DFT results

crystal, space group, system, theory, remark, result, measured
InGaAsCl, R3m, -, PBE0@PBE, -, theoretical smallest direct gap 2.494 eV, -
BiO6Pb2Ta, "Amm2, No. 38", -, PBEsol, -, energy of formation -1.7 eV/atom, -
hafnium disilicide, "Fm-3m, No. 225", -, SCAN, -, density of states within about 0.2 eV of the Fermi level 0.778 states/eV per atom; mean Fermi velocity 5.256 10⁵ m/s, -
Bi2CaMg2, "P-3m1, No. 164", -, WC, -, theoretical band gap 0.6 eV, -
Ge2Si3Sn, "Imm2, No. 44", (001) plane strained biaxially by +0.5%, PBE, -, theoretical smallest direct gap 0.176 eV, -
AlCo2Ru, "Fm-3m, No. 225", -, PBEsol, -, energy of formation -0.1 eV/atom, -
columbite calcium metaniobate, -, (001) plane strained biaxially by -0.75%, LDA, -, volume 12 Å³/atom, unstrained CaNb2O6 (Pbcn): volume 12.41 Å³/atom (diffraction)
BrCsI2Pb perovskite, "P4/mmm, No. 123", -, LDA, -, theoretical band gap 1.2 eV, -
CoGePd3Si3, "Pm, No. 6", -, PET-OMat-S (machine-learned potential), -, lowest optical phonon at the zone centre (negative if imaginary) 97.22 cm⁻¹, -
hafnium tetrachloride, "P2/c, No. 13", -3% [001] uniaxial strain, optB88-vdW, doubtful, hole mass (harmonic mean over directions) 3.005 m_e, -
Al2Au2PdSb, "P-4m2, No. 115", -, LDA, -, energy of formation -0.2 eV/atom, -
strontium zirconium oxide, "Cmcm, No. 63", "biaxially strained by -2.25% in the (001) plane, cell otherwise fixed", PBEsol, -, theoretical band gap 3.5 eV, -